Y₂CuAgO₄ (P6̄m2, #187), superlattice with 1/1 periodicity by MACE-MPA-0 (machine-learned potential) → energy of formation -2.46 eV per atom
LaYIr2As2 (Imm2), 1 + 1 superlattice by vdW-DF-cx (remark: doubtful: it includes the strain energy of another functional's geometry) → energy of formation -0.92 eV per atom
ordered Ba₀.₅Ca₀.₅Ag₂Ge₂ (P4/mmm, #123), superlattice with 1/1 periodicity by PET-MAD-S 1.6 (machine-learned potential) → energy of formation -0.33 eV per atom
TiCrAu10 (Pmmm), 1 + 1 superlattice by MS0 (remark: doubtful: it includes the strain energy of another functional's geometry) → energy of formation -0.15 eV per atom
MnPtSe2S2 (Cm), 1 + 1 superlattice by LDA (remark: doubtful: it relaxed to a cell whose proportions differ from the given one's by over 8%) → energy of formation -0.45 eV per atom
HfZr2Rh3 (Immm) by OFR2 (remark: doubtful: it includes the strain energy of another functional's geometry) → energy of formation -0.86 eV per atom
MnCo₂Sn (Fm3̄m, #225) by RPA@PBEsol (remark: doubtful: it includes the strain energy of another functional's geometry) → energy of formation -0.15 eV per atom [experiment: formation enthalpy = -62.5 kJ/mol (give or take 0.029, at 298 K, by direct synthesis calorimetry)]
Pd₂NiPtSi₂ (P2₁/m, #11), superlattice with 4/4 periodicity by HSE06 → energy of formation -0.79 eV per atom
GeAs (I4mm) by PET-OMat-S (machine-learned potential) → energy of formation 0.08 eV per atom
MgSnSb2 (I-42d) by HSE06 → energy of formation -0.21 eV per atom
Cs₂Al₂BiAsH₂ (P3m1, #156), superlattice with 1/1 periodicity by PBEsol → energy of formation -0.33 eV per atom
MnNi₅ (Amm2, #38) by r2SCAN+rVV10 (remark: doubtful: it includes the strain energy of another functional's geometry) → energy of formation -0.06 eV per atom
Ti₂GaZn₃ (R3̄m, #166) by r²SCAN → energy of formation -0.33 eV per atom
Ni₃Au (C2/m, #12) by PBEsol → energy of formation 0.11 eV per atom
Co2Cu (I4/mmm) by OFR2 (remark: doubtful: it includes the strain energy of another functional's geometry) → energy of formation 0.11 eV per atom
Zn4Ga2MgAl (C2/m), 1 + 1 superlattice by r²SCAN → energy of formation 0.04 eV per atom